Computed values

r²SCAN+U run on FeZnNa4O6 (C2, #5) finished: number of 3d electrons per zinc atom in filled states = 9.8, VBM-referenced center of mass of the occupied Zn 3d partial DOS = -5.15 eV, number of 3d electrons per iron atom in filled states = 5.6, VBM-referenced center of mass of the occupied Fe 3d partial DOS = -5.28 eV, number of 2p electrons per oxygen atom in filled states = 5.1, VBM-referenced center of mass of the occupied O 2p partial DOS = -2.05 eV
r²SCAN run on CsAuF4 (cesium tetrafluoroaurate) (Immm, #71) finished: mean atomic volume = 18.9 Å3/atom
r²SCAN run on AlAu2MgBa (I-4m2, #119) finished: minimum gold–aluminum bond distance d_min = 2.68 Å, minimum magnesium–gold bond distance d_min = 2.68 Å, minimum barium–gold bond distance d_min = 3.52 Å
r²SCAN run on AlNi4La (Cmmm, #65) finished: shear modulus G = 58.1 GPa, modulus of elasticity = 152 GPa, Poisson ratio (ν) = 0.31, theoretical density = 7.57 g/cm3, bulk modulus (K) = 134 GPa, universal anisotropy index (5G_V/GR + KV/KR − 6) = 0.42 [experiment: AlNi4La (alloy, P6/mmm): shear modulus 56.82 GPa (0 K, resonant ultrasound), bulk modulus 129.2 GPa (0 K, resonant ultrasound); AlNi4La (alloy, P6/mmm): Poisson's ratio 0.31 (ultrasound)]
r²SCAN+rVV10 run on La4GePSe2 (P2/m, #10) finished: bulk modulus = 71 GPa
r²SCAN+U+rVV10 run on VBr2 (vanadium(II) bromide) (R-3m, #166) finished: ΔE to next VB (same spin) = 0.00 eV
r²SCAN run on Zn3Pt2PdZr3 (P-62m, #189) finished: computed electronic band gap Eg with SOC included = 0.00 eV
r²SCAN run on AlNa2RbF6 (P21/c, #14) finished: mean Bader charge on rubidium atoms = 0.91 e, mean Bader charge on sodium atoms = 0.91 e, mean Bader charge on aluminum atoms = 2.63 e, mean Bader charge on fluorine atoms = -0.89 e